Formula; Symmetry; Case; Method; Remark; Result; experimental value
H₃BOF₄; #2; under 1.5 GPa; r2SCAN+D3(BJ); doubtful: two programs disagree under rVV10; "cell parameter a 4.272 Å; volume strain εV -6.680 %"; H3BOF4 (P-1): a = 4.758, b = 6.047, c = 6.352 Å (on the paper's own axes)
La2Ni2Zn; C2/m; -; GGA-PBEsol; -; density of electronic states g(E) within roughly 0.4 eV on either side of the Fermi level 0.800 states/eV per atom; -
ordered Hg₀.₂₅Cd₀.₂₅Zn₀.₅Se; #25; -; r2SCAN meta-GGA; -; "lowest zone-center optical phonon frequency (negative if imaginary) 20.38 1/cm; lattice thermal conductivity at 300 K, averaged over x, y and z 1.464 W/m-K; direction-averaged lattice contribution to the thermal conductivity at 300 K with every element isotopically pure 1.489 W/m-K"; -
LaMo₂Ge₂C; #123; -; PET-OMAD-S (machine-learned potential); -; "Hill-averaged shear modulus GH 78.09 GPa; E_VRH 198.1 GPa; C11 324.1 GPa; C12 74.62 GPa; C13 76.28 GPa; C33 205.9 GPa"; -